First-principles data

formula & space group & case & method & atomic volume [Å³/atom] & expt. \\
\hline
As2 O6 Ra1 & P-31m & - & PET-MAD-S 1.6 (machine-learned potential) & 14.0 & - \\
Cl6 Cs2 Na1 Sm1 & Fm-3m & at a pressure of 4 GPa & r²SCAN-L & 27.4 & - \\
Ta4 Ti1 & Fmmm & - & DFT (PBEsol) & 17.4 & - \\
Ag2 As2 Ba1 & I4/mmm & at a pressure of 1 GPa & DFT (r2SCAN) & 23.2 & Ag2 As2 Ba1 (I4/mmm) at ambient pressure: volume 23.02 Å³/atom (295 K, diffraction) \\